DFT results

Q: What does r2SCAN give for AgHg₂InS₄ (space group Cm)?
A: The bulk elastic modulus is 55 GPa.

Task: estimate the r2SCAN result for Ti4Rh3 (space group R-3).
Answer: bulk elastic modulus 190 GPa

Q: What does PBEsol give for RuSb (space group Pnma)?
A: The bulk elastic modulus is 165 GPa.

Task: estimate the r²SCAN+U result for ZnFeCrO4 (space group Imma).
Answer: bulk elastic modulus 191 GPa

Q: What does r2SCAN give for Sm₃Ir₃Zn (space group Cmcm)?
A: The bulk elastic modulus is 119 GPa.

Task: estimate the PBEsol result for Li₂PtIn (space group F-43m).
Answer: bulk elastic modulus 82 GPa

Task: estimate the r2SCAN result for TbVO₄ (space group I4₁/amd).
Answer: bulk elastic modulus 143 GPa
In experiments on it, the bulk modulus is 122 GPa (zircon, powder, 300 K, high-pressure synchrotron XRD).

Q: What does r²SCAN+rVV10 give for Th₂Se₃ (space group R-3m)?
A: The bulk elastic modulus is 37 GPa.

Q: What does r2SCAN give for Hf₂PtN (space group Cmcm)?
A: The bulk elastic modulus is 220 GPa.

Task: estimate the r²SCAN+rVV10 result for TlAg₂GaSe₄ (space group I-4).
Answer: bulk elastic modulus 50 GPa

Task: estimate the r2SCAN result for Na₂Ca₂Ta₃O₁₀ (space group I4/mmm).
Answer: bulk elastic modulus 132 GPa

Task: estimate the r2SCAN result for Cs₂HfTe₃O₁₂ (space group R-3m).
Answer: bulk elastic modulus 124 GPa

Task: estimate the PBEsol result for Dy₅AuTl₄ (space group P4/mmm).
Answer: bulk elastic modulus 69 GPa

Q: What does r2SCAN give for MnPd12Bi3 (space group P4/mmm)?
A: The bulk elastic modulus is 146 GPa.

Task: estimate the r2SCAN result for LuMnGe₂ (space group Cmmm).
Answer: bulk elastic modulus 81 GPa

Task: estimate the r²SCAN+rVV10 result for Ca₄Bi₆O₁₃ (space group Amm2).
Answer: bulk elastic modulus 71 GPa

Q: What does PBEsol give for CoIr₃ (space group I4/mmm)?
A: The bulk elastic modulus is 334 GPa.

Q: What does r2SCAN give for Ga3O3(AsO4) (space group R3m)?
A: The bulk elastic modulus is 160 GPa.

Q: What does r²SCAN+U give for Cu4O(PO4)2 (space group Pnma)?
A: The bulk elastic modulus is 111 GPa.

Task: estimate the r²SCAN+rVV10 result for Bi₄Te₅Se (space group C2/m).
Answer: bulk elastic modulus 31 GPa

Task: estimate the r2SCAN result for Sc₄GeN₃ (space group P6₃/mmc).
Answer: bulk elastic modulus 162 GPa

Task: estimate the r²SCAN+rVV10 result for LaTl₂Bi₂ (space group Cmcm).
Answer: bulk elastic modulus 40 GPa

Task: estimate the r²SCAN+U result for NiVO₄ (space group C2/c).
Answer: bulk elastic modulus 92 GPa

Task: estimate the r2SCAN result for cubic SnWO₄.
Answer: bulk elastic modulus 19 GPa
As measured, SnWO4 (P213) has a bulk modulus of 22.9 GPa (powder, synchrotron XRD in a diamond-anvil cell).

Task: estimate the r²SCAN+rVV10 result for O1-LiTiS₂.
Answer: bulk elastic modulus 61 GPa

Q: What does r2SCAN give for ErRu₂IrB₂ (space group Cmmm)?
A: The bulk elastic modulus is 250 GPa.

Q: What does r2SCAN give for MnPt₁₂In₃ (space group P4/mmm)?
A: The bulk elastic modulus is 220 GPa.

Q: What does r²SCAN+U give for Ba₂Co₂AlF₁₁ (space group P3₂)?
A: The bulk elastic modulus is 61 GPa.

Task: estimate the r2SCAN result for Ti4MoCo3 (space group P4/mmm).
Answer: bulk elastic modulus 161 GPa

Task: estimate the r²SCAN+rVV10 result for Sc₃N₂S (space group P-3m1).
Answer: bulk elastic modulus 168 GPa

Q: What does r2SCAN give for Ti₄CuO₂ (space group Cmcm)?
A: The bulk elastic modulus is 193 GPa.

Q: What does r²SCAN+U give for Gd₃CuO₆ (space group Amm2)?
A: The bulk elastic modulus is 137 GPa.